Calculated properties

When a (001)-oriented surface of MnPRh in #62 (3.5 Å thin film) is calculated with PBEsol, the nearest-neighbor distance averaged over all atoms is 2.318 Å, the vertical distance between the film's topmost and bottommost nuclei is 2.119 Å and the closest atom–atom distance is 2.250 Å.

We ran PBEsol+D3(BJ) on a (101̄0)-oriented surface of GaIn₂N₃ in #164 (11.1 Å thin film) and found that its workfunction is 5.08 eV.

When a (101̄0)-oriented surface of In₂S₃ in #167 (7.6 Å thin film) is calculated with HSE06, the calculated Eg (direct) is 2.518 eV. When bulk In2S3 (β, I41/amd) is measured, the smallest direct gap is 2.0 eV (300 K, optical).

We ran LDA on an ultrathin sheet of BiBrSe in #156 (1 layer thick) and found that its calculated band-gap energy is 1.48 eV. In the lab, bulk BiBrSe (Pnma) shows a band gap of 1.5 eV (experimental value quoted from Springer Materials).

When Mn₅Te₆ in #148 is calculated with HSE06 (remark: doubtful: it relaxed to a cell whose proportions differ from the given one's by over 8%), the mean density of states in a window of roughly ±0.4 eV centred on EF is 0.350 states/eV per atom, the electron spin polarization in an energy window around EF is 98.47 % and the largest atomic spin magnetic moment is 4.628 Bohr magnetons.

We ran mTASK on a (010) film of Pt5In (about 12 Å thick) and found that its mean density of states in a window of roughly ±0.2 eV centred on EF is 0.824 states/eV per atom.

When a (112̄0)-oriented surface of Hf₃O in #182 (5.5 Å thin film) is calculated with r2SCAN+D3(BJ) (remark: doubtful: it includes the strain energy of another functional's geometry), the γ_surf is 2.71 J/m^2.

When Mg8Si3Ge in Pm-3m is calculated with PET-OMat-S (machine-learned potential), the bulk modulus B0 is 62 GPa.

When LiNbO3-type O₃SnZn in #161 is calculated with SevenNet-0 (machine-learned potential), the polycrystalline shear modulus in the Voigt-Reuss-Hill approximation is 65.00 GPa, the VRH Young's modulus is 172.9 GPa, the second-order elastic constant C11 is 281.4 GPa, the second-order elastic constant C12 is 144.5 GPa, the second-order elastic constant C13 is 116.4 GPa and the second-order elastic constant C33 is 223.7 GPa.

We ran DSH on SrMgS2O8 in R-3 and found that its calculated largest gap near EF is 10.71 eV and its calculated gap between the highest occupied and lowest unoccupied levels is 10.71 eV.

We ran LDA on a (100)-oriented surface of CrSi in #129 (10.5 Å thin film) and found that its mean density of states in a window of roughly ±0.2 eV centred on EF is 0.721 states/eV per atom, its electron spin polarization in an energy window around EF is 16.68 % and its largest atomic spin magnetic moment is 2.385 Bohr magnetons.

We ran r²SCAN on Hf6Re2WPt3 in Cmmm and found that its average distance between W and its 8 nearest neighbours is 2.827 Å.

When a (010)-oriented surface of LuO₄W in #13 (11.0 Å thin film) is calculated with PBEsol, the mean density of states in a window of roughly ±0.2 eV centred on EF is 0.594 states/eV per atom.

We ran r²SCAN on Sc at the Hf position (ScHf) in a sheet of HfS₂Te₂Zr (1 of 6 replaced) and found that its substitutional energy is -0.37 eV.

When the (0001) surface of Co in P6/mmm (8.0 Å film) is calculated with LDA, the magnetic moment is 1.60 μ_B/atom.

We ran PBEsol on Na at the Pd position (NaPd) (site 1 of 2) in D022 NbPd₃ (1 of 27 replaced) and found that its substitutional energy is 2.27 eV.